Simulation summary

When P₄TaVW₂ (C2, #5) is calculated with DFT-r2SCAN, the density is 10.35 g/cm³, the mean distance to the nearest neighbour is 2.430 Å, the lattice constant a is 7.182 Å, the lattice constant b is 5.607 Å, the lattice constant c is 6.458 Å and the β of the conventional cell is 116.8 °. When P₂V (C2/m, #12) is calculated with DFT-r2SCAN, the density is 4.586 g/cm³, the mean distance to the nearest neighbour is 2.370 Å, the lattice constant a is 8.410 Å, the lattice constant b is 3.112 Å, the lattice constant c is 7.157 Å and the β of the conventional cell is 119.2 °. In the lab, P2V (C2/m) shows a density of 4.557 g/cm³ (X-ray) and a = 8.463, b = 3.105, c = 7.169 Å (Rietveld refinement of powder XRD, on the paper's own axes). When VNiAs (P-62m) is calculated with DFT-r2SCAN, the density is 7.999 g/cm³, the mean distance to the nearest neighbour is 2.355 Å, the lattice constant a is 5.990 Å, the lattice constant c is 3.698 Å and the mean distance from the V site to its 15 nearest neighbours is 2.811 Å. We ran DFT-r2SCAN on CuMgO₂ (P4/mmm, #123) and found that its density is 4.990 g/cm³, its mean distance to the nearest neighbour is 1.990 Å, its lattice constant a is 3.739 Å, its lattice constant c is 2.853 Å and its mean distance from the Mg site to its 8 nearest neighbours is 2.352 Å. When HgZn3TeS3 (Cm) is calculated with DFT-HSE06, the density is 5.475 g/cm³, the mean distance to the nearest neighbour is 2.408 Å, the lattice constant a is 15.02 Å, the lattice constant b is 4.043 Å, the lattice constant c is 7.004 Å and the β of the conventional cell is 117.7 °. When AlAsIn₃Sb₃ (Pmm2, #25) is calculated with DFT-HSE06, the density is 5.319 g/cm³, the mean distance to the nearest neighbour is 2.676 Å, the lattice constant a is 4.467 Å, the lattice constant b is 8.997 Å, the lattice constant c is 6.305 Å and the mean distance from the In site to its 4 nearest neighbours is 2.787 Å. We ran DFT-PBEsol on TaNb3CN3 (P3m1) and found that its density is 8.176 g/cm³, its mean distance to the nearest neighbour is 1.993 Å, its lattice constant a is 3.177 Å, its lattice constant c is 11.94 Å and its mean distance from the Nb site to its 4 nearest neighbours is 2.063 Å. When Ag₂Al (Fm3̄m, #225) is calculated with DFT-r2SCAN, the density is 7.096 g/cm³, the mean distance to the nearest neighbour is 2.642 Å, the lattice constant a is 6.102 Å and the mean distance from the Ag site to its 4 nearest neighbours is 2.642 Å. When Ag2Al (Mg type (hP2), P63/mmc) is measured, the density is 8.12 g/cm³. When CuGe₃Sr (I4mm, #107) is calculated with DFT-r2SCAN, the density is 6.145 g/cm³, the mean distance to the nearest neighbour is 2.637 Å, the lattice constant a is 4.459 Å, the lattice constant c is 10.03 Å and the mean distance from the Cu site to its 5 nearest neighbours is 2.478 Å. When N₄WZr₃ (Pmm2, #25) is calculated with DFT-r2SCAN, the density is 9.320 g/cm³, the mean distance to the nearest neighbour is 2.225 Å, the lattice constant a is 3.073 Å, the lattice constant b is 5.584 Å, the lattice constant c is 5.331 Å and the mean distance from the W site to its 6 nearest neighbours is 2.194 Å. We ran DFT-r2SCAN on AgAlSe2 (P42/m) and found that its density is 4.049 g/cm³, its mean distance to the nearest neighbour is 2.438 Å, its lattice constant a is 6.264 Å, its lattice constant c is 6.120 Å and its shortest distance from Ag to another atom is 2.505 Å. When AgAlSe2 (chalcopyrite, I-42d) is measured, the density is 5.07 g/cm³ (X-ray). We ran rVV10 on LiSe₈ (P1̄, #2) and found that its density is 4.438 g/cm³, its mean distance to the nearest neighbour is 2.297 Å, its lattice constant a is 5.477 Å, its lattice constant b is 7.183 Å, its lattice constant c is 7.397 Å and its mean distance from the Se site to its first shell of neighbours is 2.259 Å.